DFT results

In the lab, unstrained AlN (wurtzite, P63mc) shows a band gap of 6.2 eV (300 K, direct). When wurtzite AlN in P63mc (-1.5% biaxial strain in the (0001) plane, other dimensions held) is calculated with GGA-PBE, the calculated bandgap is 4.40 eV. We ran LDA (VWN) on ZrHfAl4C5 in R3m (biaxial ε_∥ = -3%, (0001) plane) and found that its calculated bandgap is 0.00 eV. We ran GGA-PBEsol on Ga16Ni7Ti6 in Fm-3m (pressurized to 3 GPa) and found that its calculated bandgap is 0.00 eV. In experiments on Si0.5Ge0.5 (alloy, amorphous), the optical gap is 1.43 eV (film, hydrogenated a-Si,Ge:H, about 50 at.% Ge, magnetron sputtered, Tauc plot). When zinc-blende SiGe in F-43m is calculated with MS2, the calculated bandgap is 0.96 eV. We ran GGA-PBE on MgCu2TiO4 in C2/m and found that its calculated bandgap is 0.90 eV. When WO2 (tungsten(IV) oxide) in R3m is calculated with PBE0@PBE, the calculated bandgap is 2.42 eV. When Zn3Pb3S5Te in P3m1 is calculated with r²SCAN, the calculated bandgap is 0.00 eV. When pyrite-type ZnSe2 in Pa-3 is calculated with DFT-LDA, the calculated bandgap is 0.71 eV. In experiments on Li3PO4 (Pnma), the optical gap is 8.16 eV (single crystal, 293 K, optical absorption edge at K = 100 cm-1). When γ-lithium orthophosphate is calculated with HSE06@PBE, the calculated bandgap is 7.76 eV. We ran optB88-vdW on AlNiCu2 in Fm-3m and found that its calculated bandgap is 0.00 eV. We ran HSE on Ti2CaBaO6 in P4/mmm and found that its calculated bandgap is 3.24 eV. We ran HSE06@PBE on BaSrZr2O6 in P4/mmm (at 3 GPa) and found that its calculated bandgap is 5.13 eV.